Simulation summary

At the MACE-MPA-0 (machine-learned potential) level, NiInSn2 (space group P-6m2) shows a bulk modulus of 56 GPa.
At the PBE level, Co3PbC (space group Pm-3m) shows a bulk modulus of 181 GPa.
Experiment gives SiO2 (P3121) a bulk modulus of 36.4 GPa (quartz, isothermal, static compression). At the rigid-ion Morse (force field) level, alpha-quartz silica (space group P3_121) shows a bulk modulus of 38 GPa.
Measurements on MnCuSb (F-43m) find a bulk modulus of 58.2 GPa (powder, synchrotron XRD in a diamond anvil cell). According to r2SCAN, copper manganese antimonide (MnCuSb) (space group F-43m) (remark: not the ground state) has a bulk modulus of 81 GPa.
According to PET-MAD-S 1.6 (machine-learned potential), ScZn2Te3F (space group P-6m2) has a bulk modulus of 68 GPa.
At the PET-OMat-S (machine-learned potential) level, In2GaAl3P6 (space group Cm) shows a bulk modulus of 72 GPa.
At the MACE-MPA-0 (machine-learned potential) level, LaMnGa2 (space group P4/mmm) shows a bulk modulus of 71 GPa.
Experimentally, PbZrO3 (orthorhombic (I), Pbam) has a bulk modulus of 154 GPa (K0' fixed at 4, Birch-Murnaghan fit, X-ray diffraction). At the MACE-MPA-0 (machine-learned potential) level, cubic perovskite lead zirconate shows a bulk modulus of 160 GPa.